Calculated properties

When NaCl-type cadmium sulfide is calculated with PBEsol, the volume is 20 Å³/atom. Measurements on CdS (F-43m) find a volume of 24.81 Å³/atom (diffraction).
When shandite-type Ni3Sn2S2 (R-3m) is calculated with PET-OMat-S (machine-learned potential), the volume is 17 Å³/atom. When it is measured, the volume is 16.25 Å³/atom (diffraction).
We ran WC on GdCo3Ni2 (Cmmm, #65) (remark: not the ground state; doubtful: it includes the strain energy of another functional's geometry) and found that its energy of mixing from GdNi5 and GdCo5 in the P6/mmm structure is 26.00 meV/atom.
When an In_{Sc}⁰ center (site 1 of 2) in YSc2InN4 (P2/m, #10) (32-atom cell, chemical potentials of the pure elements) is calculated with r2SCAN, the formation energy is 4.6 eV.
We ran PBE on a N_{O} center (next to 3 Ga) in AlGaZnO4 (R3m, #160) (25% N-doped) and found that its calculated gap between filled and empty levels is 0.000 eV.
When a H_{i}⁰ center in WMo3Se5Te3 (P3m1, #156) (36-atom supercell) is calculated with LDA (remark: doubtful), the net spin moment of the cell is 0.184 μB and the largest spin moment on one atom is 0.040 μB.
When Cd3SeTe2 (Imm2, #44) is calculated with PET-MAD-S 1.6 (machine-learned potential), the volume is 33 Å³/atom.
When diamond cubic silicon (Fd-3m, #227) is calculated with PW91, the volume is 20 Å³/atom. Measurements on it find a volume of 20.02 Å³/atom (298 K, diffraction).
When a (11-20)-oriented surface of MgZn2Te3 (P3m1, #156) (t_film = 8.7 Å) is calculated with PBEsol, the mean distance to the nearest neighbour is 2.619 Å, the distance between the film's outermost nuclei is 7.359 Å and the shortest distance between two atoms is 2.575 Å.
When a (10-10)-oriented surface of NiAs-type nickel bismuthide (P6_3/mmc, #194) (t_film = 10.7 Å) is calculated with PBEsol (remark: doubtful: the k-mesh, or the interpolation on it, may be too coarse), the density of states within about 0.2 eV of the Fermi level is 0.688 states/eV per atom.
When LuScTi2O7 (C2, #5) is calculated with PBEsol, the lattice constant a is 6.452 Å, the lattice constant b is 9.043 Å, the lattice constant c is 5.187 Å and the β of the conventional cell is 100.3 °.
We ran LDA on Hg substituting for Al (site 1 of 5) in Al5As4Sb (R3m) (1 in 20) (remark: doubtful: it includes the strain energy of another functional's geometry) and found that its substitution energy is 1.4 eV.
We ran PBE0@PBE on a (100)-oriented surface of Ga4AlP5 (Imm2, #44) (t_film = 7.8 Å) and found that its calculated smallest direct gap is 2.689 eV.
When the (110) surface of L10 CoPt (P4/mmm) (3.8 Å film) is calculated with rVV10, the density of states within about 0.2 eV of the Fermi level is 1.424 states/eV per atom, the spin polarisation near the Fermi level is -71.10 % and the largest spin moment on one atom is 2.037 μB.
When the (010) surface of TaVO5 (P21/m) (5.6 Å film) is calculated with HSE06, the ionization energy is 7.9 eV.
When the (110) surface of Pb2SeTe (P4mm) (12.7 Å film) is calculated with HSE06@PBE, the calculated band gap is 1.2 eV. Experiment gives bulk PbSe0.5Te0.5 (alloy, Fm-3m) a band gap of 0.3 eV (300 K, optical gap).
We ran PBEsol on Co2AlBi (P2_1, #4) (remark: doubtful: it includes the strain energy of another functional's geometry) and found that its formation energy is 0.2 eV/atom.
When a (100)-oriented surface of SrCaTi2O6 (I-42m, #121) (t_film = 8.1 Å) is calculated with PBEsol, the surface energy is 1.1 J/m2.
We ran PET-OMAD-S (machine-learned potential) on a Va_{N}⁰ center in rocksalt hafnium nitride (Fm-3m, #225) (N-rich environment, 32 atoms per supercell) and found that its formation energy is 3.3 eV.
When a Sb_{Ge} center in Ti4Si3Ge (Fmmm, #69) (on 1 of 4 sublattice sites) is calculated with r2SCAN, the substitution energy is 0.9 eV.
We ran HSE06+D3(BJ) on Ga4AlAs5 (R3m) and found that its calculated widest gap near the Fermi level is 1.563 eV and its calculated gap between filled and empty levels is 1.563 eV. In experiments on Al0.2Ga0.8As (alloy, F-43m), the band gap is 1.7 eV (film, host layers of quantum well solar cell).
We ran PBE on Zr3SiC4 (P6_3mc, #186) (remark: doubtful: the cell and its end members may not have kept one structure) and found that its energy of mixing from SiC and ZrC in the P63mc structure is 252.2 meV/atom.
When the (110) surface of KNaH2 (P4/mmm) (10.3 Å film) is calculated with LDA, the distance between the film's outermost nuclei is 8.106 Å and the shortest distance between two atoms is 2.304 Å.
We ran PBE+D3(BJ) on a Si_{Ga} center in InGaSeTe (P-6m2, #187) (at a (0001) biaxial strain of -0.5% (ordered structure's axes), site fraction 1/8) and found that its lattice constant a is 4.024 Å, its lattice constant c is 16.69 Å, its mean distance from the doped site to its 4 nearest neighbours is 2.414 Å and its change in volume per atom is -0.309 %.
When YScAl2N4 (Pmm2, #25) is calculated with PBEsol (remark: doubtful), the mean electronic relative permittivity is 8.331 and the long-wavelength refractive index (mean over directions) is 2.886.
We ran PBE0@PBE on a two-dimensional structure of In3Se2S (Cm, #8) (2 layers thick) (remark: doubtful) and found that its ionization energy is 6.6 eV.
When a H_{i}⁰ center in gold(III) oxide (Fdd2, #43) (Au-rich environment, 30 atoms per supercell) is calculated with PBEsol, the formation energy is -0.6 eV.
We ran PBEsol on the (11-20) surface of Ca2Cl3Br (P-6m2) (11.8 Å film) and found that its surface energy is 0.1 J/m2.
We ran SCAN on a (001) film of TiGeSi (about 9 Å thick (on the ordered crystal's own axes), with Pd for the outermost Ge) and found that its density of states within about 0.2 eV of the Fermi level is 0.603 states/eV per atom.
When a Va_{As}⁰ center in Ga3AlAsSb3 (R3m, #160) (32-atom cell, chemical potentials of the pure elements) is calculated with SevenNet-l3i5 (machine-learned potential), the formation energy is 2.5 eV.
When the (100) surface of Ti2VMoN2 (Imm2) (6.0 Å film) is calculated with r2SCAN, the work function is 3.6 eV.
When a two-dimensional structure of orthorhombic tungsten ditelluride (2 layers thick) is calculated with rVV10, the work function is 4.5 eV. As measured, WTe2 (Pmn21) has a work function of 4.9 eV ((001) face, laser ARPES).